DFT results

[r2SCAN+rVV10] As1 La4 S3 (I4/mmm): magnetic moment per atom = 0.00 Bohr magnetons per atom
[r²SCAN] Ge2 Hf1 Ni3 (C2/m), no spin: theoretical density = 10.11 g/cc, cohesive energy = 5.17 eV/atom, total density of states (TDOS) at EF = 0.515 per eV per atom
[r²SCAN] A15 W3Si (Pm-3n): cell volume per atom = 14.8 A^3/atom
[r2SCAN+rVV10] YGeTe3 (P21/m): theoretical density = 5.64 g/cc, decomposition energy (negative if stable) = 124 meV per atom, cohesive energy = 3.94 eV/atom, total density of states (TDOS) at EF = 0.42 per eV per atom
[r²SCAN] Al1 Cu2 Ho6 (Immm): theoretical density = 8.45 g/cc, decomposition energy (negative if stable) = 7 meV per atom, total density of states (TDOS) at EF = 0.68 per eV per atom
[an optimally tuned hybrid (PBE-based, with a spin-orbit correction)] La2 O7 Pt2 (Fd-3m): calculated direct–fundamental bandgap difference (optimally tuned hybrid functional) = 0.17 eV
[r2SCAN+rVV10] Hg1 Mg4 S5 (Cmc2_1): E_f = -1.36 eV/atom
[r2SCAN+U] Ba1 O15 V10 (Cmce): calculated band gap = 0.87 eV
[r²SCAN] Co1 Fe1 Si1 V1 (F-43m): magnetic moment per atom = 0.49 Bohr magnetons per atom; vs experiment: Co1 Fe1 Si1 V1 (alloy, Fm-3m): saturation moment per atom 0.525 μB (film, 10 K, saturation magnetisation)
[DD-r2SCANH with spin-orbit coupling] cubic pyrochlore cadmium pyroniobate: calculated band gap = 3.94 eV
[r²SCAN] Hg3 Zr1 (Pm-3m): cell volume per atom = 21.4 A^3/atom; vs experiment: volume 20.79 Å³/atom (diffraction)
[r2SCAN+rVV10] La5 Mo2 O12 (C2/m): bulk modulus K = 150 GPa
[DD-r2SCANH with spin-orbit coupling] Na1 O8 P2 Sb1 (C2/m): lowest direct band-to-band transition energy minus band gap in DD-r2SCANH = 0.23 eV
[r2SCAN+rVV10] Ca1 Ir2 Ti2 (I4/mmm), (101) face: work function = 3.05 eV
[the study of adsorption in HSE06+D4 (starting from r2SCAN+rVV10's structures)] Bi2 Mg1 Te4 (R-3m), (0001) face: energy of adsorption of CO from the D4-corrected HSE06 hybrid functional = -0.09 eV
[r2SCAN+rVV10] SrZrTe3 (Pnma): cell volume per atom = 31.9 A^3/atom